Within HSE06, Zr2BrCl5 (space group Amm2) is found to have a theoretical band gap of 1.1 eV.
Within PBE, MnVCl6 (space group Fdd2) is found to have a density of 2.56 g/cm³, an energy above competing phases of 16 meV/atom and a cohesive energy of 3.39 eV/atom.
Within r²SCAN, MoCrLiCl₇ (space group No. 7) is found to have a volume of 27 Å³/atom.
D0a Ni₃Mo was studied in r²SCAN, where its net moment equals 0.0 μB/atom.
Measurements on CrSi (P213) find a band gap of 0 eV (metallic, no gap). Within PBE, FeSi-type chromium monosilicide is found to have a theoretical band gap of 0.0 eV.
IrNiSr₂O₆ (space group No. 12) was studied in r²SCAN+U, where its largest atomic moment equals 1.69 μB, its magnetisation equals 0.00 T and its lead of parallel spins over the best other order equals -13 meV per magnetic atom.
PHF2 (space group P-1) was studied in r²SCAN+D4, where its theoretical band gap equals 3.2 eV.
TiTe₂O₆ (space group No. 14) was studied in r²SCAN, where its net moment equals 0.0 μB/atom.
CoNi₃Li₄O₈ (space group No. 12) was studied in r²SCAN, where its largest atomic moment equals 1.15 μB, its magnetisation equals 0.27 T, its size of the spin polarisation at Fermi level equals 100 % and its lead of parallel spins over the best other order equals 4 meV per magnetic atom.
Within HSE06, 3R-Ga₂Fe₂S₅ is found to have a theoretical band gap of 1.8 eV.
GaBr (space group Cmcm) was studied in r²SCAN+rVV10, where its net moment equals 0.0 μB/atom.
Within r²SCAN, Os₂Cs₂O₉ (space group No. 1) (spin-restricted) is found to have an energy of formation of -1.3 eV/atom.
Ge₂HS₄Cl (space group No. 1) was studied in HSE06, where its theoretical least direct gap equals 4.07 eV.
Within r²SCAN, Cr₅KSe₈ (space group No. 10) is found to have an energy of formation of -0.9 eV/atom.
chromium arsenate (CrAsO₄) (space group No. 14) was studied in r²SCAN+U, where its bulk modulus equals 231 GPa.
Measurements on SnK4Se4 (orthorhombic) find a density of 3.13 g/cm³ (single crystal, calculated from X-ray cell). SnK₄Se₄ (space group No. 114) was studied in PBE, where its density equals 2.99 g/cm³, its energy above competing phases equals 16 meV/atom and its cohesive energy equals 2.93 eV/atom.
Within r²SCAN, Cu3FePdO8 (space group C2) is found to have an energy of formation of -0.8 eV/atom.
Within PBE, Hf3W2Si3 (space group P63/mcm) is found to have a net moment of 0.0 μB/atom.
monoclinic MoO2 (space group P21/c) was studied in HSE06, where its theoretical band gap equals 0.0 eV.
Within r²SCAN+rVV10, Mo₅Se₆Cl₆ (space group No. 157) is found to have a net moment of 0.0 μB/atom.
In experiments on WSe2 (P-6m2), the optical gap is 1.74 eV (film, 1 layer, 12 K, micro-photoluminescence). Within r²SCAN+D4, tungsten diselenide (WSe₂) (space group No. 187) is found to have a theoretical band gap of 1.5 eV.
Within r²SCAN, NaCl-type zirconium monosulfide is found to have a density of 5.74 g/cm³, an energy above competing phases of 298 meV/atom, a cohesive energy of 5.88 eV/atom and a states at Fermi level of 0.66 per eV per atom.
Within r²SCAN, Al₃PtNi₂ (space group No. 164) is found to have a bulk modulus of 184 GPa.
Within r²SCAN, Ni₂CrB₄ (space group No. 131) is found to have an energy of formation of -0.3 eV/atom.
Within r²SCAN+U, V₃Fe₃O₁₀ (space group No. 2) is found to have a density of 4.93 g/cm³ and an energy above competing phases of 39 meV/atom.
Sc₂CoCuO₆ (space group No. 146) was studied in r²SCAN+rVV10, where its largest atomic moment equals 0.87 μB, its magnetisation equals 0.23 T and its lead of parallel spins over the best other order equals 87 meV per magnetic atom.
Experimentally, SrTcO3 (Pm-3m) has a Néel temperature of 1023 K. Within r²SCAN linear response, Monte Carlo, SrTcO3 (space group Pm-3m) is found to have a Néel temperature by linear response of 913 K.
Experimentally, HfSe1.5S0.5 (alloy, P-3m1) has a band gap of 1.35 eV (300 K, optical absorption edge). Within HSE06, ordered HfSe₁.₅S₀.₅ (space group No. 164) is found to have a theoretical band gap of 1.2 eV.
Cu₂PbBaS₄ (space group No. 40) was studied in r²SCAN, where its theoretical least direct gap equals 0.10 eV.
Within HSE06, TaSeBr (space group No. 12) is found to have a theoretical least direct gap of 0.90 eV.
CoBeAs (space group Pnma) was studied in r²SCAN, where its volume equals 11 Å³/atom.
La₂NaCsO₄ (space group No. 10) was studied in r²SCAN+rVV10, where its density equals 5.36 g/cm³ and its cohesive energy equals 5.52 eV/atom.